Simulation summary

MnFeCoPt (I-4m2)
functional: RPA@PBEsol
remark: not the ground state; doubtful: it includes the strain energy of another functional's geometry
formation energy: -0.03 eV/atom

SrO (P63/mmc)
functional: rigid-ion Morse (force field)
volume: 21.0 Å³/atom
experiment: SrO (Fm-3m): volume 14.99 Å³/atom (diffraction)

Nb-Ag compound Nb4Ag (I4/m)
functional: GGA-PBEsol
bulk modulus: 166 GPa

Mn4SiC2As (P-6m2)
functional: GGA-PBEsol
remark: not the ground state
lowest optical phonon at the zone centre (negative if imaginary): 95.02 cm⁻¹

H4CoO2Br2 (C2/m)
functional: MACE-MPA-0 (machine-learned potential)
remark: doubtful: the cells may differ in a second way, such as a distortion that only some of them made, so their differences needn't come from the stated change
volume: 16.0 Å³/atom

ordered Sc0.5In0.25Ga0.25N (Ima2), at 5 GPa
functional: HSE
calculated band gap: 3.12 eV

Pb2HgSn3S6 (C2/m)
functional: GGA-PBEsol
volume: 24.3 Å³/atom

ScYCSe (P63mc)
functional: r²SCAN+rVV10+SOC
calculated band gap: 0.00 eV

CaCsSbCl6 (P312)
functional: DFT-LDA
remark: doubtful: it relaxed to a cell whose proportions differ from the given one's by over 8%
hole mass (harmonic mean over directions): 1.768 m_e

CaAlBr6 (Fm-3m)
functional: r²SCAN
density of states within about 0.2 eV of the Fermi level: 0.957 states/eV per atom

SnZnGePAs (P1)
functional: r²SCAN
shear modulus (Hill average): 40.74 GPa
Young's modulus (Hill average): 100.8 GPa
Poisson's ratio (Hill average): 0.237
longitudinal speed of sound in a polycrystal: 4.645 km/s
transverse speed of sound in a polycrystal: 2.726 km/s

B2 PdMn, +1.2% biaxial strain in the (001) plane
functional: OFR2
remark: not the ground state
density of states within about 0.2 eV of the Fermi level: 0.442 states/eV per atom
mean Fermi velocity: 5.921 10⁵ m/s
spin polarisation near the Fermi level: -42.69 %
largest spin moment on one atom: 3.996 μB
mean in-plane stress, positive in tension: -1.469 GPa
experiment: unstrained PdMn (P4/mmm): ordered moment 4.4 μB (for Mn, neutron diffraction)

PF3 (Ama2), at 8 GPa
functional: DFT-LDA
remark: doubtful
hole mass (harmonic mean over directions): 4.914 m_e

potassium thallium tantalum selenide (KTl2TaSe4) (I-42m)
functional: rVV10
hole mass (harmonic mean over directions): 0.510 m_e

Nb4Cu3 (I4/mmm)
functional: r²SCAN
density of states within about 0.2 eV of the Fermi level: 0.828 states/eV per atom

V-Cu compound VCu8 (I4/mmm), on the lattice of VRh8
functional: WC
calculated band gap: 0.00 eV

Na-Mg compound NaMg5 (P6/mmm)
functional: HSE
volume: 27.1 Å³/atom

tin rhenium sulfide (SnReS4) (C2/m), at 4 GPa
functional: r²SCAN+rVV10
density of states within about 0.2 eV of the Fermi level: 0.465 states/eV per atom
spin polarisation near the Fermi level: 12.42 %

Nb3VO10 (P1), +0.8% biaxial strain in the (001) plane
functional: HSE
calculated smallest direct gap: 3.521 eV

hexagonal SnNi3, +3% uniaxial strain along [11-20]
functional: r²SCAN
density of states within about 0.2 eV of the Fermi level: 0.606 states/eV per atom
energy relative to the unstrained cell: 6.667 meV/atom
uniaxial stress, positive in tension: 5.428 GPa

thallium gallium fluoride (TlGaF6) (R-3)
functional: PET-OMAD-S+D3(BJ) (machine-learned potential)
volume: 13.2 Å³/atom

MoOBr2 (C2/m)
functional: r²SCAN+rVV10
volume: 21.4 Å³/atom

Sc5Sb4Se (I4/m), +1.5% uniaxial strain along [100]
functional: r²SCAN
calculated band gap: 0.00 eV

Cr3Co (Pm-3n), -1.6% uniaxial strain along [001]
functional: DFT-LDA
density of states within about 0.2 eV of the Fermi level: 1.652 states/eV per atom
spin polarisation near the Fermi level: -2.92 %
largest spin moment on one atom: 0.296 μB